Simulation summary

compound & symmetry & system & method & remark & result & experimental value \\
\hline
ScIrAs & #189 & - & r²SCAN+rVV10 & - & density of states within about 0.4 eV of the Fermi level 0.461 states/eV per atom & - \\
LaLuO3 & #156 & (11-20) surface plane, t_film = 7.5 Å & HSE06@PBE & - & ionization energy 5.48 eV & - \\
Al3P2As & Pmn21 & (100) surface, 5.9 Å film & r²SCAN+D3(BJ) & - & electron affinity 5.09 eV & - \\
C14 HfOs2 & - & (10-10) surface plane, t_film = 4.5 Å & r²SCAN & - & work function 4.05 eV & - \\
NiTiCl6 & #146 & - & rev-vdW-DF2 & - & lattice constant a 5.980 Å; lattice constant c 17.10 Å; density 3.004 g/cm³; mean distance to the nearest neighbour 2.354 Å; mean spacing of the layers 5.699 Å & - \\
Hf3SSe5 & Cm & neutral Se vacancy (site 2 of 5), 27-atom cell, from the pure elements & optB88-vdW & doubtful: it includes the strain energy of another functional's geometry & formation energy 3.62 eV & - \\
Cs2LiVO4 & #36 & - & PET-OMAD-S+D3(BJ) (machine-learned potential) & - & volume 17.5 Å³/atom & volume 19.02 Å³/atom (diffraction) \\
Sb4SeTe5 & #10 & - & HSEsol & - & calculated smallest direct gap 0.266 eV & - \\
cubic BaSnO3 & - & - & PBE & - & lattice constant a 4.182 Å; density 6.904 g/cm³; mean distance to the nearest neighbour 2.264 Å; mean distance from Ba to its 12 nearest neighbours 2.957 Å & a = 4.115 Å (cubic perovskite), density 7.24 g/cm³ (cubic, 298 K) \\
beta-MoNi4 & - & (110) surface plane, t_film = 4.1 Å & PBE & - & surface energy 2.50 J/m2 & - \\
wurtzite InP & - & Pb(In), 1 in every 18 substituted & SevenNet-l3i5 (machine-learned potential) & - & substitution energy 0.91 eV & - \\
In5P3Sb2 & #160 & - & r²SCAN+D4 & - & volume 29.0 Å³/atom & - \\
CaMg2Bi2 & #164 & (11-20) surface plane, t_film = 9.6 Å & PBE & - & calculated smallest direct gap 0.628 eV & - \\
tetragonal MoSi2 & - & - & SevenNet-0 (machine-learned potential) & - & formation energy -0.57 eV/atom & formation enthalpy -131.8 kJ/mol (tetragonal, 298 K) \\
GeHfSiN4 & #6 & - & PBE & doubtful: it includes the strain energy of another functional's geometry & energy of mixing from GeSi2N4 and GeHf2N4 in the Pm structure 44.49 meV/atom & - \\
SiGe & #40 & - & PET-OMAD-S (machine-learned potential) & - & volume 21.2 Å³/atom & - \\